YFe3 (R-3m, rhombohedral), -1.6% (0001) biaxial strain by MACE-MPA-0 (machine-learned potential) -> volume 15.3 Å³/atom
HfTi7Si7Ge (Pm, monoclinic), at a pressure of 1.5 GPa by PET-OMat-S (machine-learned potential) -> volume 15.2 Å³/atom
ZrMoSi (P-62m, hexagonal), at a pressure of 3 GPa by PET-MAD-S 1.6 (machine-learned potential) -> volume 16.6 Å³/atom
Hg6Se3TeS2 (P2, monoclinic) by GGA-PBEsol -> volume 25.7 Å³/atom
omega-Ti by GFN1-xTB (tight binding) -> volume 18.2 Å³/atom [lab value: Ti (P63/mmc): volume 17.66 Å³/atom (diffraction)]
ScInAlN3 (P-3m1) by GGA-PBE -> volume 11.0 Å³/atom
Li2H6SeSO10 (P1, triclinic) by MACE-MPA-0 (machine-learned potential) -> volume 10.8 Å³/atom
Au4In7Sn (P-43m) by GGA-PBE -> volume 24.7 Å³/atom
Ta3Ge4Si2 (C222, orthorhombic), [001] axis strained uniaxially by +2% by PET-MAD-S 1.6 (machine-learned potential) -> volume 15.5 Å³/atom
Pb2HfTiO6 (P4/mmm, tetragonal) by GGA-PBE -> volume 13.4 Å³/atom
Sc2In2As3N (I4/mmm, tetragonal) by PBEsol+SOC -> volume 19.4 Å³/atom
WMoS3Se (P3m1, trigonal) by GFN1-xTB (tight binding) (remark: doubtful: it relaxed to a cell whose proportions differ from the given one's by over 8%) -> volume 17.7 Å³/atom